Computed values

| compound | space group | system | theory | remark | highest Γ-point phonon frequency [1/cm] | measured |
|---|---|---|---|---|---|---|
| Li2MgSiGe2 | R3m | - | PET-OMat-S (machine-learned potential) | without LO-TO splitting | 343 | - |
| ZrSiC2 | P63mc | - | PET-OMAD-S (machine-learned potential) | without LO-TO splitting | 781 | - |
| HfNbCN | P4/mmm | +1.5% biaxial strain in the (001) plane | SevenNet-0 (machine-learned potential) | without LO-TO splitting | 482 | - |
| Ge5 N8 Sn1 | Pm | - | PET-MAD-S 1.6 (machine-learned potential) | without LO-TO splitting | 935 | - |
| Cr1 Mo2 N4 W1 | P3m1 | - | PET-OMat-S (machine-learned potential) | without LO-TO splitting | 578 | - |
| wurtzite InAs | P63mc | - | GFN1-xTB (tight binding) | without LO-TO splitting | 232 | InAs (P63mc): highest zone-centre phonon 217.2 cm⁻¹ (nanostructure, 78 K, Raman scattering) |
| Mg1 O6 Sr1 Ti2 | I$\bar{4}$2m | - | rigid-ion Morse (force field) | without LO-TO splitting | 871 | - |
| Ga2 La1 O6 Y1 | R32 | - | PBE | without LO-TO splitting | 665 | - |
| Ge1 Si2 Sn1 | P$\bar{4}$m2 | (001) biaxial strain, ε = +1.2% | GFN1-xTB (tight binding) | without LO-TO splitting | 347 | - |
| In3 Lu1 | Pm$\bar{3}$m | in the LaIn$_3$ lattice | PBEsol | without LO-TO splitting | 111 | - |
| HfV3N4 | R-3m | - | PET-MAD-S 1.6 (machine-learned potential) | without LO-TO splitting | 618 | - |
| Al4 Ni3 Pt1 | Pm | - | SevenNet-l3i5 (machine-learned potential) | without LO-TO splitting | 364 | - |